crystal  symmetry  case  theory  remark  result  observed
InAs  -  B incorporated on the In sublattice, 6.25% B doping  DFT-HSE06  -  computed largest gap near EF 0.444 eV; computed ε(lowest unoccupied) − ε(highest occupied) 0.444 eV  undoped InAs (cubic, F-43m): band gap = 0.36 eV (300 K)
Ca3CuN2O  P4/mmm  (110) surface, film thickness 9.8 Å  MACE-MPA-0 (machine-learned potential)  -  surface energy per unit area 0.6 J m⁻²  -
In3Al2Sb5  Cm  neutral vacant Al site, pure-element reservoirs, 30-atom supercell  DFT-PBEsol  doubtful  E_f 2.1 eV  -
anatase TiO2  I41/amd  -  DFT-HSE06  -  computed largest gap near EF 3.715 eV; computed ε(lowest unoccupied) − ε(highest occupied) 3.715 eV  band gap = 3.14 eV (anatase, powder, single-beam photoacoustic spectroscopy)
ZnS2C2O6F6  R-3  2D sheet, 1 ML  MVS  -  electron affinity 1.2 eV  -
Mo2GaB  P63/mmc  -  vdW-DF3-opt2  -  density of states within about 0.2 eV of the Fermi energy 0.520 states/eV per atom  -
IrAl3  P42/mnm  -  r²SCAN+D3(BJ)  -  formation energy -0.6 eV atom⁻¹  -
Ge8Sn4SeSTe10  Cm  -  DFT-HSE06  doubtful: the cells may differ in a second way, such as a distortion that only some of them made, so their differences needn't come from the stated change  electron band mass 0.17 m₀  -
Co3Cu  P-6m2  -  HSE12s  doubtful: the cells may be in different spin or electronic states, so their differences needn't come from the stated change  density of states within about 0.4 eV of the Fermi energy 0.414 states/eV per atom; spin polarisation of the electronic states near the Fermi level -43.99 %; largest single-site spin moment (m_max) 2.321 Bohr magnetons  -
BaCuCrAs2  I-4m2  neutral Cr vacancy, 25-atom cell, from the pure elements  PET-OMat-S (machine-learned potential)  -  E_f 0.3 eV  -
NbNi2Al  P4/mmm  (110) surface, 5.9 Å film  optB88-vdW  -  vacuum work function 4.2 eV  -
BaPb3Ca4Te8  I4/mmm  -  DFT-HSE06  -  formation energy -1.3 eV atom⁻¹  -
W2MoS4Te2  Cm  2D sheet, 2L  r²SCAN+D3(BJ)  doubtful  electron affinity 3.3 eV  -
Hf3ZrRh2  P4/mmm  neutral vacant Rh site, pure-element reservoirs, 24-atom supercell  r²SCAN+SOC  doubtful: it includes the strain energy of another functional's geometry  E_f 2.7 eV  -
titanite-type CaGe2O5  C2/c  Re incorporated on the Ca sublattice, 25% Re doping  DFT-HSE06  doubtful: the result may have an error that comes from the set-up or the analysis  largest single-site spin moment (m_max) 1.803 Bohr magnetons  -
Ca2Pd2Bi  -  (100) film, about 8 Å thick (on the ordered crystal's own axes), with Ba for the outermost Ca  rev-vdW-DF2  -  vacuum work function 2.2 eV  -